FeSi4P4 (space group P1, No. 1)
functional: r2SCAN+rVV10
cell volume per atom: 15.8 Å³ per atom

Mo2O3 (space group R-3c)
functional: hybrid DFT (HSE06)
cell volume per atom: 10.7 Å³ per atom

LaPd6Sn4 (space group P-6m2, No. 187)
functional: DFT (PBEsol)
cell volume per atom: 19.1 Å³ per atom

Dy2AgO4 (space group Cmce)
functional: r2SCAN+rVV10
cell volume per atom: 13.4 Å³ per atom

Fe7Co2 (space group P-3m1, No. 164)
functional: rev-vdW-DF2
cell volume per atom: 11.3 Å³ per atom

FeIr (space group Pm-3m)
functional: DFT (r2SCAN)
cell volume per atom: 13.4 Å³ per atom

Cu4Sn7S16 (space group R3m, No. 160)
functional: r2SCAN+rVV10
cell volume per atom: 20.8 Å³ per atom

Cs2Cu2SnTe4 (space group Ibam), no spin
functional: r2SCAN+rVV10
cell volume per atom: 34.1 Å³ per atom

Nd3Ni6Ga2 (space group Im-3m, No. 229)
functional: DFT (r2SCAN)
cell volume per atom: 16.6 Å³ per atom

chalcopyrite AISe
functional: r2SCAN+rVV10
cell volume per atom: 27.6 Å³ per atom
measured: volume 27.27 Å³/atom (diffraction)

Cd2ZnS3 (space group Cc, No. 9)
functional: r2SCAN+rVV10
cell volume per atom: 22.9 Å³ per atom

V5Sb4 (space group I4/m, No. 87), spin polarization neglected
functional: DFT (r2SCAN)
cell volume per atom: 18.6 Å³ per atom

Mg6GeO8 (space group Fm-3m, No. 225)
functional: r2SCAN+rVV10
cell volume per atom: 9.8 Å³ per atom

La2Pd2Ge (space group C2/c, No. 15)
functional: DFT (r2SCAN)
cell volume per atom: 22.6 Å³ per atom

Cd24Zn7CrO32 (space group Cm, No. 8)
functional: DFT (r2SCAN)
cell volume per atom: 15.1 Å³ per atom

MoCo2B4 (space group Immm, No. 71)
functional: DFT (r2SCAN)
cell volume per atom: 8.1 Å³ per atom
measured: volume 8.34 Å³/atom (diffraction)